Simulation summary

Sr₃As₄ (strontium arsenide) in Fdd2 by r2SCAN => formation energy from the elements -1.16 eV per atom
Tl2VCS in P-6m2 by PW91 (remark: doubtful) => largest atomic spin magnetic moment 0.932 μ_B
ordered W₀.₅Mo₀.₅Si₂(100) surface in C2/m, 4.1-Å-thick slab by PBE => workfunction 4.71 eV
Fe-Pt-Ni compound Fe₄Pt₅Ni₇ in Cmm2 by PBEsol => magnetic moment per atom 1.20 μB per atom
Pt₄TeS₃Se₄, two-dimensional (2D) nanosheet by RPBE (remark: doubtful) => VBM depth below vacuum 5.55 eV
MgZnF4 in Cmmm, neutral Mg vacancy, under -2% of biaxial strain in the (001) plane ({001} on the underlying tetragonal axes), 24-atom cell, from the pure elements by PET-OMat-S (machine-learned potential) => E_f 11.60 eV
TiGd₄O₄Se₄ in C2/m, Cl incorporated on the Se sublattice (6-fold site), 25% Cl-doped by PBEsol => lattice constant a 15.43 Å, b lattice parameter 3.761 Å, c lattice constant 9.723 Å, mean dopant-site bond length (CN = 6) 3.107 Å, ΔV_atom/V_atom 0.011 %
TiTaCN in R3m by r2SCAN => cell volume per atom 10.4 A^3/atom
beta-Ge3N4 in P63/m, (0001) surface, 4.6 Å film by LDA (remark: doubtful: it includes the strain energy of another functional's geometry) => γ_surf 2.38 J/m²
indium monoselenide in Pnnm by PBEsol+D3(BJ) (remark: doubtful: the k-points may have missed a band edge, or a crossing of bands) => theoretical band gap 0.42 eV; vs lab value: InSe (rhombohedral, R3m): band gap = 1.32 eV (indirect)
trigonal Te in P3121 by PBE+D3(BJ) => lattice constant a 4.312 Å, c lattice constant 5.978 Å; vs lab value: a = 4.46, c = 5.93 Å (A8)
r-BN in R3m by rVV10 => electron effective mass 0.52 m_0
barium carbonate in C2/m by PBEsol => shortest interatomic contact 1.282 Å
SnGeSeTe in Pm by rev-vdW-DF2 => mean layer spacing 11.61 Å
MoReS₄ (molybdenum rhenium sulfide), neutral vacant Mo site in a sheet, calculated in a cell of 36 atoms by PBE => electronic DOS in a window of about ±0.4 eV centered on the Fermi energy 0.170 states/eV per atom
SnSi₂Ge₃ in Cm, neutral Ge-on-Si antisite defect (site 3 of 4), 36-atom simulation cell, with respect to the elemental phases by MACE-MPA-0 (machine-learned potential) => E_f -0.11 eV
ScInGa₂O₆ (scandium indium gallium oxide) in P3̄m1 by PBEsol => lowest optical phonon frequency at Γ (imaginary shown as negative) 95.32 cm⁻¹, one-third of the trace of the high-frequency dielectric tensor 4.501
ordered NbW₀.₅Mo₁.₅(010) surface in Cmm2, 9.0-Å-thick slab by PBEsol => nearest-neighbor distance averaged over all atoms 2.688 Å, film thickness (nucleus to nucleus) 6.870 Å, shortest interatomic contact 2.640 Å
PdTeSe(112̄0) surface in P3m1, 3.9-Å-thick slab by PBEsol => electron affinity 4.12 eV
Cu2InGaTe4 in I-4 by r2SCAN => lattice constant a 6.136 Å, c lattice constant 12.25 Å
YNiSi₃ (yttrium nickel silicide) in Cmmm, (100) surface, 7.8-Å-thick slab by r2SCAN => workfunction 4.31 eV
ordered Mg₀.₅Zn₀.₅Se in P4/mmm by PBE => cell volume per atom 20.2 A^3/atom
Mg₄SiGe₃N₈ in P1 by PBEsol => average distance from Si to its 4 nearest neighbors 1.762 Å
Cu2WS4, sheet by MS2 => electron affinity 4.08 eV
Li-Lu-Pt compound LiLu₂Pt in Fm3̄m, (110) surface, 9.6-Å-thick slab by PBEsol => workfunction 3.38 eV
B₄N₃P in R3̄m, two-dimensional (2D) nanosheet, 1L nanosheet by r2SCAN+D3(BJ) (remark: doubtful) => electron affinity 2.37 eV
CuLiClBr(112̄0) surface in P3m1, 5.8-Å-thick slab by PBE (remark: doubtful: it includes the strain energy of another functional's geometry) => γ_surf 0.02 J/m²
ordered Si₀.₅Ge₀.₅(001) surface in Pmma, 16.6-Å-thick slab passivated with hydrogen by HSEsol => VBM depth below vacuum 5.01 eV
K2BiSbF12 in Cmmm by PBE => formation energy from the elements -2.38 eV per atom
Cd₂MgPAs in P3m1 by PET-OMat-S (machine-learned potential) => formation energy from the elements -0.20 eV per atom
orthorhombic rhodium germanide(100) surface, 11.3-Å-thick slab by optB88-vdW => workfunction 4.75 eV
β-gallium selenide in P6₃/mmc, two-dimensional (2D) nanosheet, N = 3 layers by LDA (VWN) => theoretical band gap 1.09 eV; vs lab value: GaSe (P63/mmc): band gap = 3.5 eV (film, doped, 1 layer, 77 K, scanning tunnelling spectroscopy)